formula  space group  system  functional  remark  result  experiment
BeWO4 (beryllium tungstate)  F-43m, #216  -  DFT-r2SCAN  -  E_form -2.49 eV atom⁻¹  -
CaSn(BO3)2  R-3, #148  gap: HSE06, wavelength: 589, thickness: 500  an independent-particle absorption spectrum (r²SCAN, shifted to HSE06's gap)  -  Abbe number (νd) 61.3  -
Ge2Sb2Te5 (GST-225)  Cm, #8  -  r²SCAN+D4 with independent particles and r²SCAN+D4's gap, where absorption reaches 1 per μm  -  threshold energy hν for an absorption coefficient of 1 per micron 0.75 eV  -
CdCl2-type cadmium(II) bromide  -  -  the Bethe-Salpeter equation (on r²SCAN's bands)  -  Bethe-Salpeter binding energy Eb of the first singlet exciton 0.398 eV; E(S1) − E(T1) 169.8 meV  -
LiMgHg  P6_3/mmc, #194  -  DFT-r2SCAN  -  solar absorption efficiency of a flat surface 17 %; plasmonic quality factor −ε1/ε2 at 800 nm 1.41; reflectance at 800 nm 83 %; daylight transmittance at a film thickness of 10 nm 29 %; reflectance difference between polarizations at 800 nm 2 points; ratio of the two largest principal plasma energies (smaller/larger) 1  -
SrLaN3  P4/mmm, #123  -  DFT-r2SCAN  -  atomic volume 17.1 Å^3/atom  -
BeCO3  P1  -  r²SCAN+rVV10  -  E_form -1.98 eV atom⁻¹  BeCO3 (phase not stated): formation enthalpy = -1024 kJ/mol
Cs2BiCl3F2  Cmcm  -  r²SCAN+rVV10  -  computed bandgap 4.39 eV  -
Ba3(BO3)P  P63/mmc  -  r²SCAN with independent particles and G0W0's gap, where absorption reaches 1 per μm  by direct transitions alone, 0.27 eV above the indirect gap  threshold energy hν for an absorption coefficient of 1 per micron 3.16 eV  -
KBe2Br3Cl2  C2  -  DFT-PBEsol  -  density 2.97 g/cc  -
Ca2Ga2O5  Ima2  -  DFT-r2SCAN  -  high-frequency dielectric constant ε∞ (r2SCAN) 3.62  -
LiNb2S4  P-3m1, #164  -  anisotropic Eliashberg theory in PBEsol  -  anisotropic Eliashberg Tc 1.5 K  -
LiP2  C2/m, #12  -  DFT-r2SCAN  -  E_form -0.41 eV atom⁻¹  -
ZrNbAs  I4/mmm, #139  -  r²SCAN+rVV10  -  E_form -0.98 eV atom⁻¹  -
KSCN (potassium sulfocyanate)  Cm, #8  -  DFT-HSE06  -  computed bandgap 5.54 eV  -
vacancy-ordered double perovskite cesium hexaiodoplatinate  -  -  r²SCAN with spin-orbit coupling  -  valley splitting at the valence band maximum (r2SCAN) 0.000 meV  -
BaUO4  R-3m  -  r²SCAN+rVV10  -  atomic volume 14.8 Å^3/atom  -
BaCu2SnS4  P3121  -  DFT-r2SCAN  -  density 4.58 g/cc; signed distance to the hull of all other phases (positive above) -14 meV per atom; crystal binding energy relative to isolated atoms 4.08 eV atom⁻¹  BaCu2SnS4 (trigonal, P31): density = 4.532 g/cm³ (directly measured density)
hexagonal yttrium orthophosphate  -  -  DFT-r2SCAN  -  density 3.58 g/cc; signed distance to the hull of all other phases (positive above) 50 meV per atom; crystal binding energy relative to isolated atoms 6.40 eV atom⁻¹  YPO4 (xenotime (zircon type), I41/amd): density = 4.307 g/cm³ (299 K, X-ray diffraction)
Ac3Ir  Pnma  -  DFT-r2SCAN  -  E_form -0.48 eV atom⁻¹  -
CaZnF4  I4/mcm  -  DFT-r2SCAN  -  atomic volume 12.5 Å^3/atom  CaZnF4 (I41/a): volume = 13.00 Å³/atom (diffraction)
BN (boron nitride)  P-6m2, #187  -  r²SCAN+D4  -  computed bandgap 4.91 eV  optical gap = 6.04 eV (deep-UV cryogenic micro-photoluminescence of the exciton)
ZnBeGe2O6  C222  -  DFT-r2SCAN  -  E_form -1.94 eV atom⁻¹  -
ordered LiBa0.75Sr0.25F3  Im-3m, #229  -  DFT-r2SCAN  -  atomic volume 12.2 Å^3/atom  -